[LDA] ordered InAs0.75P0.25 in P-43m: atomic volume = 26.7 Å^3/atom
[PBE] MoSeTe in P63mc, atomically thin sheet, 1 layer thick (remark: doubtful): ionisation energy = 5.45 eV
[PBEsol] (11-20) ZnAl3C3 surface in R3m, 8.4-Å-thick slab: mean NN distance = 1.958 Å, height difference between the highest and lowest nuclei in the film = 6.875 Å, minimum atomic pair distance r_min = 1.920 Å
[SCAN] ordered Ge0.5Si0.5O2 in Cmmm, In-on-Ge substitution, on 1 of 4 sublattice sites (remark: doubtful: it includes the strain energy of another functional's geometry): substitution energy = 3.38 eV
[HSE06] PtS2, atomically thin sheet, in-plane strain ε_xx = ε_yy = +2%: ionisation energy = 6.94 eV
[PBEsol+D3(BJ)] (11-20) GaBSb2 surface in R3m, 8.0-Å-thick slab: ionisation energy = 4.67 eV
[PBEsol] ordered Ga1.5Al0.5O3 in R3: atomic volume = 9.4 Å^3/atom
[PBE] (11-20) Pb3SSeTe surface in P3m1, 8.9-Å-thick slab: mean NN distance = 2.858 Å, height difference between the highest and lowest nuclei in the film = 7.193 Å, minimum atomic pair distance r_min = 2.751 Å
[LDA+U] (010) TaVO5 surface in P21/m, 3.7-Å-thick slab: ionisation energy = 6.94 eV
[PBE] (100) ordered InP0.5As0.5 surface in Pmn21, 6.4-Å-thick slab: ionisation energy = 5.07 eV
[SevenNet-0 (machine-learned potential)] Si2P2O in Cmc21: E_form = -0.76 eV atom⁻¹
[PBE] (11-20) Nb2AlC MAX phase surface, 7.8-Å-thick slab: density of states within about 0.2 eV of the Fermi energy = 0.636 states/eV per atom
[SevenNet-l3i5 (machine-learned potential)] MnFeCo2P2 in Pmn21: bulk elastic modulus = 133 GPa
[PBEsol] LiCa2Tl in Fm-3m: lattice constant a = 7.611 Å
[RPBE] ordered Sr0.5Ca0.5F2 in P4/mmm, Lu-on-Ca substitution, on 1 of 4 sublattice sites (remark: doubtful: it includes the strain energy of another functional's geometry): substitution energy = 2.76 eV
[PBEsol] (001) FeTi2S4 surface in C2/m, 15.2-Å-thick slab (remark: doubtful): vacuum work function = 5.04 eV
[HSE06] PbSb2O6-type SrSb2O6 in P-31m, (11-20) surface, 5.4 Å film: computed energy band gap = 3.86 eV [experimental value: bulk SrSb2O6 (P-31m): band gap = 5.0 eV (powder, optical)]
[LDA] Bi2FeAlO6 in R3: largest local magnetic moment (spin contribution) = 3.903 Bohr magnetons
[PBEsol] ordered Hf0.75Ti0.25O2 in I-42m, neutral vacant Hf site (4-fold site), cell size N_atoms = 24 (remark: doubtful: the moment doesn't fit the electron count, so bands are partly filled on this k-mesh): net spin magnetic moment per cell = 0.518 Bohr magnetons, largest local magnetic moment (spin contribution) = 0.134 Bohr magnetons
[PBEsol] YNbSe6, sheet: lattice constant a = 3.590 Å, unit-cell edge length b = 5.257 Å, mean NN distance = 2.584 Å, geometric thickness (center to center of the outermost atoms) = 6.785 Å, average bond length from Y to its 8 closest atoms = 2.870 Å
[PBEsol] (11-20) Ga3NAs2 surface in P3m1, 7.5-Å-thick slab: mean NN distance = 2.169 Å, height difference between the highest and lowest nuclei in the film = 6.625 Å, minimum atomic pair distance r_min = 1.874 Å
[PBE] (100) β-Ga2O3 surface, 18.2-Å-thick slab: mean NN distance = 1.888 Å, height difference between the highest and lowest nuclei in the film = 16.29 Å, minimum atomic pair distance r_min = 1.849 Å
[r²SCAN] (11-20) InGaMgO4 surface in R3m, 6.7-Å-thick slab (remark: doubtful: it includes the strain energy of another functional's geometry): surface energy σ = 1.32 J/m2
[PBE] (110) MoNiSi surface in F-43m, 5.9-Å-thick slab: vacuum work function = 4.74 eV